{"compound": "H4 Pt1 Sr2", "space_group": "I4/mmm, No. 139", "method": "PBEsol0", "calculated Eg^dir [eV]": 2.549}
{"compound": "Au1 Ru4 Ta1", "space_group": "F-43m, No. 216", "method": "r2SCAN", "incompressibility [GPa]": 266}
{"compound": "Ge1 Ni5 Pb1", "space_group": "P4/mmm, No. 123", "system": "constrained to the Pt5PbGe lattice", "method": "HSE06", "density of electronic states g(E) within roughly 0.2 eV on either side of the Fermi level [states/eV per atom]": 0.223, "Hill-averaged shear modulus GH [GPa]": 23.93, "Young's modulus (Voigt–Reuss–Hill average) [GPa]": 55.80, "elastic stiffness c11 [GPa]": 66.01, "elastic stiffness c12 [GPa]": 27.54, "elastic stiffness c13 [GPa]": 6.68}
{"compound": "YSc2ZnN", "space_group": "P4/mmm", "method": "PBEsol", "density of electronic states g(E) within roughly 0.2 eV on either side of the Fermi level [states/eV per atom]": 0.857, "Hill-averaged shear modulus GH [GPa]": 69.62, "Young's modulus (Voigt–Reuss–Hill average) [GPa]": 170.4, "elastic stiffness c11 [GPa]": 191.5, "elastic stiffness c12 [GPa]": 80.84, "elastic stiffness c13 [GPa]": 39.88}
{"compound": "Al1 Ge1 O5 Y1", "space_group": "Pbam, No. 55", "system": "+2.25% shear deformation between [100] and [001]", "method": "mBEEF", "calculated band gap [eV]": 4.8}
{"compound": "Cu2 Pt3", "space_group": "R-3m, No. 166", "method": "MEAM (force field)", "remark": "without LO-TO splitting", "highest Γ-point phonon frequency [cm-1]": 169}
{"compound": "Al3 Co1", "space_group": "P6_3/mmc, No. 194", "system": "+2.25% [0001] uniaxial strain, lateral dimensions fixed", "method": "HSE12s", "calculated band gap [eV]": 0.0}
{"compound": "Cu1 F6 Zr1", "space_group": "P-1, No. 2", "method": "HSE06", "maximum site-projected spin moment [μB]": 0.888}
{"compound": "Pb3Ge3Si2", "space_group": "R3m", "method": "PET-OMat-S (machine-learned potential)", "remark": "without LO-TO splitting", "highest Γ-point phonon frequency [cm-1]": 385}
{"compound": "Pb1 Sn2 Ti3 Zr3", "space_group": "P-62m, No. 189", "method": "PET-OMat-S (machine-learned potential)", "lowest ω_opt(Γ) (< 0 if imaginary) [cm-1]": 77.28}
{"compound": "Fe2 Mn4 Pb1 Si1", "space_group": "P-4m2, No. 115", "method": "OFR2", "remark": "doubtful: it includes the strain energy of another functional's geometry", "E_form [eV/atom]": 0.1}
{"compound": "Ag1 I4 Mn1", "space_group": "C2, No. 5", "method": "PBEsol", "remark": "not the ground state", "net magnetic moment μ [μB per atom]": 0.0}
{"compound": "alpha-Sr2VO4", "system": "(001) biaxial strain, ε = -1.5%", "method": "r2SCAN", "calculated band gap [eV]": 0.0, "experiment": "Sr2VO4 (I4/mmm): band gap = 0.2 eV (film, optical conductivity)"}
{"compound": "Co1 Ge2", "space_group": "C2/m, No. 12", "system": "(001) biaxial strain, ε = +2%", "method": "BEEF-vdW", "density of electronic states g(E) within roughly 0.2 eV on either side of the Fermi level [states/eV per atom]": 0.541}
{"compound": "Cl2 F1 I1", "space_group": "P-1, No. 2", "method": "rVV10", "calculated band gap [eV]": 1.4}
{"compound": "C4 Hf1 Mo1 Ti2", "space_group": "C2/m, No. 12", "method": "PET-OMat-S (machine-learned potential)", "volume [Å³/atom]": 11}
{"compound": "S6 Ti1 V2", "space_group": "P-31m, No. 162", "method": "rev-vdW-DF2", "calculated band gap [eV]": 0.0}
{"compound": "Cs1 Nb1 O4 Rb2", "space_group": "I-42m, No. 121", "method": "PBEsol", "Hill-averaged shear modulus GH [GPa]": 7.20, "Young's modulus (Voigt–Reuss–Hill average) [GPa]": 19.92, "elastic stiffness c11 [GPa]": 47.43, "elastic stiffness c12 [GPa]": 23.59, "elastic stiffness c13 [GPa]": 27.23}
{"compound": "Co2 Ga1 Hf2 Pt2 Zn1", "space_group": "P-4m2, No. 115", "method": "r2SCAN", "density of electronic states g(E) within roughly 0.2 eV on either side of the Fermi level [states/eV per atom]": 0.231, "DOS spin polarization near EF [%]": 95.07, "maximum site-projected spin moment [μB]": 1.478}
{"compound": "Co1 Ni1 P2 Sr1", "space_group": "F222, No. 22", "system": "F222 atomic arrangement", "method": "PBEsol+DMFT", "calculated band gap [eV]": 0.0}
{"compound": "W3VTe8", "space_group": "P-6m2", "method": "r2SCAN+rVV10", "remark": "doubtful: it includes the strain energy of another functional's geometry", "E_form [eV/atom]": -0.1}
{"compound": "F3 Ni1 O1", "space_group": "C2/m, No. 12", "system": "uniaxial strain ε = -0.8% along [010]", "method": "HSE06", "remark": "doubtful: the run may have ended in a false, metastable or unconverged electronic or spin state", "maximum site-projected spin moment [μB]": 1.174}
{"compound": "Cr1 Cu2", "space_group": "Pnma, No. 62", "method": "vdW-DF", "remark": "not the ground state; doubtful: it includes the strain energy of another functional's geometry", "E_form [eV/atom]": 0.4}
{"compound": "HfTi3P2", "space_group": "I4mm", "method": "PBEsol", "E_form [eV/atom]": -1.2}
{"compound": "Zr5CrN6", "space_group": "C2/m", "method": "SevenNet-0 (machine-learned potential)", "remark": "not the ground state", "Hill-averaged shear modulus GH [GPa]": 74.64, "Young's modulus (Voigt–Reuss–Hill average) [GPa]": 203.3, "ν (Hill average)": 0.362, "longitudinal sound velocity vl (polycrystalline) [km/s]": 7.081, "aggregate shear-wave velocity VS [km/s]": 3.294, "ΘD (elastic) [K]": 483.6}
{"compound": "Sc2Ru3Co", "space_group": "R-3m", "system": "+1% uniaxial strain along [0001]", "method": "r2SCAN", "calculated band gap [eV]": 0.0}
{"compound": "Pu3Sn", "space_group": "P4mm", "system": "+1% biaxial strain in the (100) plane", "method": "r2SCAN", "volume [Å³/atom]": 27}
{"compound": "RbAu2PSe4", "space_group": "I222", "method": "HSE06", "calculated Eg^dir [eV]": 2.282, "directionally averaged hole effective mass (harmonic mean) [m0]": 0.663}
{"compound": "Co10 Ta5 V1", "space_group": "Immm, No. 71", "method": "HSE06", "net magnetic moment μ [μB per atom]": 0.5}
{"compound": "Ag2 Si1 Te3", "space_group": "Imm2, No. 44", "method": "MACE-MPA-0 (machine-learned potential)", "Hill-averaged shear modulus GH [GPa]": 10.21, "Young's modulus (Voigt–Reuss–Hill average) [GPa]": 27.84, "ν (Hill average)": 0.363, "longitudinal sound velocity vl (polycrystalline) [km/s]": 2.950, "aggregate shear-wave velocity VS [km/s]": 1.366, "ΘD (elastic) [K]": 144.8}
{"compound": "Sc2SnN3", "space_group": "P-3m1", "method": "AM05", "density of electronic states g(E) within roughly 0.2 eV on either side of the Fermi level [states/eV per atom]": 0.232}
{"compound": "CrGe2F6", "space_group": "P-1", "method": "GW (G0W0 from HSE06)", "calculated band gap [eV]": 4.9}